Simulation summary

When cubic TiRh7 in #225 (-2% (110) biaxial strain) is calculated with GFN1-xTB (tight binding), the volume is 13.8 Å³ per atom.
We ran optPBE-vdW on trigonal BaRhSO6 in #149 and found that its volume is 13.7 Å³ per atom.
We ran r²SCAN on P4SiSe8 in F-43m and found that its volume is 23.7 Å³ per atom.
We ran PBEsol on Zr2CoGe2 in C2/m (at 15 GPa) and found that its volume is 15.2 Å³ per atom.
We ran HSE06 on hexagonal MoPd7 in #187 and found that its volume is 14.8 Å³ per atom.
When rhombohedral Ti7Ni6 in #166 (+1.5% (0001) biaxial strain) is calculated with r²SCAN, the volume is 13.7 Å³ per atom.
We ran r²SCAN on V2Rh2In in I4/mmm and found that its volume is 14.8 Å³ per atom.
When tetragonal ZrGa3 in #139 is calculated with r²SCAN, the volume is 17.2 Å³ per atom. In the lab, it shows a volume of 17.21 Å³/atom (diffraction).
When Sn5Ge10C in P3m1 is calculated with MACE-MPA-0 (machine-learned potential), the volume is 25.6 Å³ per atom.
We ran PET-OMAD-S+D3(BJ) (machine-learned potential) on M'-yttrium tantalate in #13 and found that its volume is 11.9 Å³ per atom. Experimentally, it has a volume of 12.21 Å³/atom (diffraction).
When orthorhombic CuAgSb2Se4 in #31 is calculated with r²SCAN, the volume is 25.6 Å³ per atom.
When orthorhombic Sr2AuCd3 in #44 is calculated with r²SCAN, the volume is 28.5 Å³ per atom.